First-principles data

ZnSeO4 (I41/a), on the lattice of ZnMoO4
functional: r2SCAN
computed band gap: 2.1 eV

alpha-CF4 (C2/c), at 3 GPa
functional: HSE06+D3
mean electron mass: 0.64 electron masses

WUN4 (P4/mmm), +0.5% biaxial strain in the (001) plane
functional: SevenNet-l3i5 (machine-learned potential)
volume: 11 Å³ per atom

Au4PtCr3 (P2/m), +2.4% uniaxial strain along [100], other dimensions held
functional: PBEsol
density of states within about 0.4 eV of the Fermi level: 0.681 states/eV per atom
largest spin moment on one atom: 3.421 μB
energy relative to the unstrained cell: 7.144 meV/atom
uniaxial stress, positive in tension: 5.891 GPa

Sb2S3 (R-3c), at 0.5 GPa
functional: PBEsol
remark: doubtful: it relaxed to a cell whose proportions differ from the given one's by over 8%
volume: 26 Å³ per atom
measured: Sb2S3 (Pnma) at ambient pressure: volume = 24.37 Å³/atom (diffraction)

Co4NiV3Si4 (Pm)
functional: r2SCAN
remark: doubtful
density of states within about 0.4 eV of the Fermi level: 0.640 states/eV per atom
spin polarisation near the Fermi level: 8.88 %
largest spin moment on one atom: 1.338 μB

PdPtSe2O6 (P-1)
functional: r2SCAN+rVV10
hole mass (harmonic mean over directions): 2.548 m_e

GeC (P3m1), at 2 GPa
functional: HSE06
change in volume: -0.993 %